Simulation summary

Within DFT (PBEsol), Mn2AlB2 MAB phase in Cmmm is found to have a lattice parameter along the a axis of 2.871 Å, a b-axis lattice constant of 11.00 Å, a lattice constant c of 2.797 Å, a density of 5.958 g cm⁻³ and a mean nearest-neighbor separation of 1.992 Å. As measured, Mn2AlB2 (Cmmm) has a = 2.918, b = 11.038, c = 2.893 Å (orthorhombic Fe2AlB2-type MAB phase, single crystal, on the paper's own axes).
Within DFT-LDA, monoclinic ZnCdMg₄O₆ in #10 (16 GPa) is found to have a calculated bandgap of 2.87 eV.
Within optB88-vdW, trigonal NbHfSi₂C₄ in #156 (+1.5% [0001] uniaxial strain) is found to have a mean atomic volume of 13.1 Å³ per atom.
Bi5Sb3 in R3m was studied in PW91, where its single-crystal elastic constant C44 equals 14.42 GPa, its Poisson's ratio (Voigt–Reuss–Hill average) equals 0.284, its longitudinal wave velocity of the polycrystalline aggregate equals 2.565 km s⁻¹, its polycrystalline transverse sound velocity equals 1.409 km s⁻¹ and its θD^el equals 142.7 K.
Within r2SCAN meta-GGA, tetragonal SbScO₃ in #99 is found to have a hole effective mass (harmonic mean over directions) of 0.572 mₑ.
Within DFT (PBE), rhombohedral Ni₇Co₂Y₃ in #166 is found to have a mean atomic volume of 14.4 Å³ per atom.
Within HSE06@PBE, hexagonal ordered YIn₀.₅Ga₀.₅O₃ in #187 is found to have a calculated bandgap of 3.80 eV.
Within r2SCAN meta-GGA, Zn3CdS3Se in Amm2 is found to have an isotropic shear modulus μ (Hill approximation) of 27.27 GPa, a Young's modulus E in the Hill approximation of 72.23 GPa, a Poisson's ratio (Voigt–Reuss–Hill average) of 0.325, a longitudinal wave velocity of the polycrystalline aggregate of 4.767 km s⁻¹ and a polycrystalline transverse sound velocity of 2.430 km s⁻¹.
Within r2SCAN meta-GGA, orthorhombic NiBa₂Si₂O₇ in #18 is found to have a magnetic moment per atom of 0.17 μB/atom.
Within DFT (PBE), orthorhombic MgGe₂O₅ in #63 is found to have an E_form of -1.88 eV atom⁻¹.
orthorhombic ordered Sc₀.₅In₀.₅N in #25 was studied in PET-MAD-S 1.6 (machine-learned potential), where its E_form equals -1.06 eV atom⁻¹.
Within DFT (PBE), orthorhombic ordered In₀.₅Ga₀.₅Se in #23 (+0.75% equibiaxial strain in (001)) (remark: doubtful: the gap is so narrow that the bands may be crossed or inverted) is found to have a calculated bandgap of 0.05 eV.
Zr3Ag3Hg2 in Pmm2 (at 2 GPa) was studied in DFT (PBEsol), where its longest center-to-vertex distance in the Ag coordination polyhedron equals 3.081 Å and its volumetric strain equals -1.803 %.
Within MACE-MPA-0 (machine-learned potential), orthorhombic CuAgO₄ in #74 (-1% [010] uniaxial strain) is found to have a mean atomic volume of 14.2 Å³ per atom.
Within MACE-MPA-0 (machine-learned potential), orthorhombic AlTi₂Hf₂N₅ in #44 is found to have an E_form of -1.60 eV atom⁻¹.
tetragonal WO₂Se in #123 was studied in DFT (PBE), where its lowest zone-center optical phonon frequency (negative if imaginary) equals -194.7 1/cm.
Within DFT (PBE), monoclinic GST (Ge₂Sb₂Te₅) in #8 (+3% [001] uniaxial strain) (remark: doubtful: the gap is so narrow that the bands may be crossed or inverted) is found to have a calculated smallest direct gap of 0.171 eV. Experiment gives unstrained Ge2Sb2Te5 (hexagonal, P-3m1) an optical gap of 0.5 eV.
rhombohedral ordered In₀.₅Ga₀.₅S in #160 was studied in PBE+D3(BJ), where its bulk modulus equals 32 GPa.
BeZnS2 in P-6m2 was studied in DFT-LDA (remark: doubtful; without LO-TO splitting), where its ω_max(Γ) equals 513 1/cm.
W3Ge2Si4 in Cm (+0.75% biaxial strain in the (001) plane) was studied in PET-OMat-S (machine-learned potential), where its mean atomic volume equals 14.4 Å³ per atom.
orthorhombic Sn₂GeC₂ in #44 was studied in r2SCAN meta-GGA (remark: doubtful: the cells may differ in a second way, such as a distortion that only some of them made, so their differences needn't come from the stated change), where its mean density of states in a window of roughly ±0.2 eV centred on EF equals 0.248 states/eV per atom.
Within PBE+D3(BJ), Ti2CS2 in I4/mmm is found to have a density of 3.444 g cm⁻³, a mean nearest-neighbor separation of 2.227 Å, a lattice parameter along the a axis of 4.048 Å, a lattice constant c of 10.11 Å and a mean Ti-site bond distance (CN = 2) of 2.024 Å.
monoclinic NiPt₅Ge₂Si in #6 was studied in MACE-MPA-0 (machine-learned potential), where its isotropic shear modulus μ (Hill approximation) equals 33.45 GPa, its Young's modulus E in the Hill approximation equals 94.39 GPa, its Poisson's ratio (Voigt–Reuss–Hill average) equals 0.411, its longitudinal wave velocity of the polycrystalline aggregate equals 3.847 km s⁻¹, its polycrystalline transverse sound velocity equals 1.497 km s⁻¹ and its θD^el equals 205.2 K.
tetragonal dimanganese antimonide (Mn₂Sb) in #129 (AFM, alternating (100) planes) was studied in LAK, where its mean density of states in a window of roughly ±0.2 eV centred on EF equals 0.575 states/eV per atom and its maximum site-projected spin moment equals 3.416 μB. In experiments on Mn2Sb (Cu2Sb type, P4/nmm), the ordered moment is 2.13 μB (for Mn, M(I) site).